{"compound": "RuIr", "space_group": "R-3m", "method": "DFT-PBEsol", "cell volume per atom [A^3/atom]": 13.7}
{"compound": "vacancy-ordered double perovskite cesium hexachlorostannate(IV)", "system": "(001) in-plane biaxial strain of +0.75%", "experiment": "unstrained Cs2SnCl6 (Fm-3m): volume 30.78 Å³/atom (diffraction)", "method": "DFT-PBEsol", "cell volume per atom [A^3/atom]": 31.0}